Calculated properties

Crystal, Symmetry, Functional, Remark, Formation energy per atom [eV/atom], observed
ZrIn2Al, I4/mmm, SCAN+rVV10, doubtful: it includes the strain energy of another functional's geometry, -0.41, -
Zn2CdHgTe4, #121, PBEsol, -, -0.32, -
Pd3AgCu2, P-3m1, TM, doubtful: it includes the strain energy of another functional's geometry, -0.06, -
HfO2, #60, r2SCAN, -, -3.90, "HfO2 (P21/c): formation enthalpy -1145 kJ/mol (298 K, Barin thermochemical tables)"